First-principles data

Gd3Si2O8Br (Ima2) | HSE06 hybrid DFT | calculated least direct gap: 5.66 eV
SbSe2 (C2/m, monoclinic) | r²SCAN+rVV10 | volume: 29.4 Å³/atom
HfTaAl2 (I4/mmm, tetragonal) | r2SCAN meta-GGA | shear modulus: 75.9 GPa | Young's modulus: 193 GPa
CuTiRuO6 (Cmmm, orthorhombic) | r²SCANh | volume: 10.1 Å³/atom
LuO(OH) (Amm2) | r2SCAN meta-GGA | bulk modulus: 125 GPa
RbAg2VO4 (I-42m) | HSE06 hybrid DFT | calculated least direct gap: 2.82 eV
paramontroseite VO2 | r2SCAN meta-GGA | volume: 10.6 Å³/atom; vs expt.: volume = 11.21 Å³/atom (diffraction)
ZnBe3Se4 (Cm) | HSE06 with spin-orbit coupling where it matters, averaged at 300 K, over all directions | mean hole mass in HSE06: 0.50 mₑ
LiTiSiO4(010) slab (Pnma, orthorhombic) | r2SCAN meta-GGA | surface energy: 1.04 J/m2
Ba7SrTi8O24 (I4mm) | r²SCAN+rVV10 | volume: 12.7 Å³/atom
MgWSiN4 (I-4, tetragonal) | r2SCAN meta-GGA | formation energy: -0.86 eV/atom
Ca2LaCu4O8 (P2/c, monoclinic) | r2SCAN meta-GGA | formation energy: -1.91 eV/atom
Ag15HgMoO4(AsO4)(SO4)2Te4 (P1, triclinic) | r2SCAN meta-GGA | volume: 17.2 Å³/atom
AgCd2GaSe2S2 (Cm, monoclinic), H_i | a hydrogen-like model (on r²SCAN+rVV10's band mass) (remark: a hydrogen-like estimate) | defect's deepest level, from the nearer band edge: 0.02 eV | defect's donor level, below the conduction-band bottom: 0.02 eV
Ni2VSn (Cmcm, orthorhombic) | r2SCAN meta-GGA | volume: 15.6 Å³/atom; vs expt.: Ni2VSn (Fm-3m): volume = 13.74 Å³/atom (diffraction)
Mg4InGa7Te16 (P-4, tetragonal) | derived from HSE06, and from the study of doping limits (r²SCAN, against HSE06's band edges) | span between the two doping limits: 0.76 eV
Sr3AgAsO6 (R-3c), (11-20) surface | r2SCAN meta-GGA | surface energy: 0.97 J/m2
Co3CuGe4 (R3) | r2SCAN meta-GGA | formation energy: 0.09 eV/atom
Ag7ZnGa7ReTe4S12 (P1) | r2SCAN meta-GGA | formation energy: -0.43 eV/atom
Sn3MoTe3O2F16 (C2) | r²SCAN+rVV10 | density: 4.92 g/cm³ | energy above competing phases: 29 meV/atom | cohesive energy: 4.05 eV/atom
Rb12Zn17SnS24 (C2, monoclinic) | HSE06 hybrid DFT | calculated band gap with spin-orbit coupling: 2.70 eV
Li4C3 (C2/m, monoclinic) | r²SCAN+rVV10 | formation energy: -0.09 eV/atom
CoNiBeSi (P21, monoclinic) | r2SCAN meta-GGA | volume: 10.0 Å³/atom
Cu11MgHg6Sn5BTe24 (P1, triclinic) | HSEsol | net magnetic moment: 0.00 μB/atom
ZrTiTe4 (P2/m) | r²SCAN+rVV10 | volume: 29.1 Å³/atom
Zr2Ta2SnC3Sb (R3m) | r²SCAN+rVV10 | net magnetic moment: 0.00 μB/atom
CsGaC9Te2(100) slab (P21/c, monoclinic) | r²SCAN+rVV10 | surface energy: 0.11 J/m2
Sn3I4Br2 (Fdd2, orthorhombic), Te_I | r²SCAN+rVV10, against HSE06's band edges | defect's donor level, below the conduction-band bottom: 2.11 eV | dopant acceptor level above the valence-band top: 0.41 eV | defect's deepest level, from the nearer band edge: 0.41 eV
CoCu10Si (I4/mmm, tetragonal) | r2SCAN meta-GGA | formation energy: -0.02 eV/atom
ScRu3Be2Al6 (P6/mmm) | r2SCAN meta-GGA | formation energy: -0.54 eV/atom
FeRuAl4 (F222) | r2SCAN meta-GGA | volume: 13.4 Å³/atom
monoclinic LaBiOS2 | r²SCAN+rVV10 | density: 6.22 g/cm³ | energy above competing phases: -6 meV/atom | cohesive energy: 5.14 eV/atom